DFT results

| Crystal | Symmetry | System | Functional | Remark | Result | experiment |
|---|---|---|---|---|---|---|
| TaWSSe3 | P-3m1 | - | r²SCAN | - | density of states within about 0.4 eV of the Fermi level 0.321 states/eV per atom | - |
| SrMo$_{15}$ | R$\bar{3}$m | well-separated dopants | r²SCAN | doubtful | interaction energy of the pair (negative for attraction) 0.198 eV | - |
| HfZrSe$_{3}$ | R$\bar{3}$ | - | SG4 | - | density of states within about 0.4 eV of the Fermi level 0.489 states/eV per atom | - |
| ordered Cs$_{0.5}$Rb$_{0.5}$S | Imm2 | - | PET-MAD-S 1.6 (machine-learned potential) | - | bulk modulus 15 GPa | - |
| Ag2Cu5 | R-3m | (0001) surface, 14.8 Å film | PBEsol | - | surface energy 0.91 J/m² | - |
| MgLa$_{3}$Al | Cmcm | (001)-oriented surface, 5.4 Å slab | HSE06 | doubtful: it includes the strain energy of another functional's geometry | surface energy 0.80 J/m² | - |
| GaAl$_{5}$PAs$_{5}$ | Pmm2 | neutral aluminum-on-arsenic antisite (site 5 of 5), 24-atom supercell | HSE06 | doubtful: a hybrid seldom loses a moment, so this one has probably kept a false state from its start | calculated widest gap near the Fermi level 0.688 eV; calculated gap between filled and empty levels 0.000 eV; net spin moment of the cell 0.000 μB; largest spin moment on one atom 0.000 μB | - |
| FeCoPt$_{4}$Ni$_{4}$ | P4mm | (110)-oriented surface, 3.8 Å slab | HISS | doubtful: it includes the strain energy of another functional's geometry | surface energy 1.91 J/m² | - |
| In3Al2P3Sb2 | Cm | Si substituting for P (site 3 of 3), 1 in 9 | vdW-DF | doubtful: it includes the strain energy of another functional's geometry | substitution energy 1.53 eV | - |
| MgPbSSe | P-6m2 | (11-20) surface, 10.0 Å film | SCAN+rVV10 | - | ionization potential 5.38 eV | - |
| Cs$_{2}$NaLaBr$_{5}$Cl | I4mm | - | SevenNet-l3i5+D3(BJ) (machine-learned potential) | - | highest zone-centre vibration of the computed cell 245.9 cm⁻¹ | - |
| Cu$_{8}$Si | I4/mmm | (100)-oriented surface, 11.3 Å slab | r²SCAN | - | surface energy 1.72 J/m² | - |
| Sc$_{2}$Ga$_{3}$AlN$_{6}$ | Cmmm | (010)-oriented surface, 12.8 Å slab | PBEsol | - | ionization potential 3.79 eV | - |
| Au$_{5}$Ag$_{7}$ | Pmm2 | - | r²SCAN | - | density of states within about 0.4 eV of the Fermi level 0.259 states/eV per atom | - |
| YGaN$_{2}$ | P3m1 | (11$\bar{2}$0)-oriented surface, 5.3 Å slab | vdW-DF | - | electron affinity 2.49 eV | - |
| ScNi$_{2}$Al$_{2}$ | P4/nmm | - | SevenNet-0 (machine-learned potential) | - | elastic constant C44 28.13 GPa; Poisson's ratio (Hill average) 0.414; longitudinal speed of sound in a polycrystal 5.356 km/s; transverse speed of sound in a polycrystal 2.050 km/s; elastic Debye temperature 280.0 K | - |
| Cs$_{5}$HF$_{4}$ | I4/m | (110)-oriented surface, 20.1 Å slab | r²SCAN+D3(BJ)-ATM+SOC | doubtful | calculated band gap 2.88 eV | - |
| CsLi$_{2}$Br$_{3}$ | P$\bar{4}$m2 | bromine-site selenium (4-fold site), substitution level 1/24 | r²SCAN+rVV10 | - | substitution energy 3.06 eV | - |
| Ca$_{4}$La | R$\bar{3}$m | - | r²SCAN | - | density of states within about 0.4 eV of the Fermi level 1.267 states/eV per atom | - |
| TaMnTe$_{2}$ | P2$_{1}$/c | two-dimensional crystal, 2 monolayers | rVV10 | - | density of states within about 0.2 eV of the Fermi level 0.749 states/eV per atom | - |
| Sn$_{7}$C | P$\bar{4}$m2 | - | r²SCAN | - | density of states within about 0.4 eV of the Fermi level 0.244 states/eV per atom | - |
| NaGeBiTe$_{3}$ | P3m1 | (11$\bar{2}$0)-oriented surface, 4.3 Å slab | PBEsol | - | calculated smallest direct gap 1.424 eV | - |
| YPd5Al2 | I4/mmm | (100) surface, 8.2 Å film | HSE06 | doubtful | density of states within about 0.2 eV of the Fermi level 0.335 states/eV per atom | - |
| RbGeFBr$_{2}$ | P2$_{1}$/m | - | HSE06 | - | calculated widest gap near the Fermi level 4.448 eV; calculated gap between filled and empty levels 4.448 eV | - |
| ilmenite MgTiO$_{3}$ | - | magnesium-site iridium, substitution level 1/8 | r²SCAN | - | net spin moment of the cell 0.999 μB; largest spin moment on one atom 0.237 μB | - |
| Hf4NO | P-1 | neutral B interstitial, 36-atom cell, from the pure elements | r²SCAN | - | formation energy -0.38 eV | - |
| Ag2PbMnCl6 | R-3 | - | BEEF-vdW | - | largest spin moment on one atom 4.482 μB | - |
| Sr4ZnIn3 | P4/mmm | (110) surface, 11.1 Å film | HSE06 | doubtful: it includes the strain energy of another functional's geometry | surface energy 0.48 J/m² | - |
| Ga$_{3}$Al$_{3}$P$_{4}$As$_{2}$ | P3m1 | neutral vacancy on the gallium sublattice (site 1 of 3), 48-atom supercell | r²SCAN+D3(BJ) | doubtful: the moment doesn't fit the electron count, so bands are partly filled on this k-mesh | net spin moment of the cell 1.222 μB; largest spin moment on one atom 0.384 μB | - |
| Ti$_{5}$Au$_{2}$Al | I4/mmm | (100)-oriented surface, 6.0 Å slab | PBEsol | - | density of states within about 0.2 eV of the Fermi level 1.362 states/eV per atom | - |
| Hf$_{5}$S$_{3}$Se$_{5}$Te$_{2}$ | P3m1 | neutral selenium-on-sulfur antisite (site 3 of 3), 45 atoms per supercell, pure elements as reference | rVV10 | - | formation energy 0.58 eV | - |
| orthorhombic perovskite NdScO$_{3}$ | - | - | MACE-MPA-0 (machine-learned potential) | - | volume 13.2 Å³ per atom | volume 12.91 Å³/atom (diffraction) |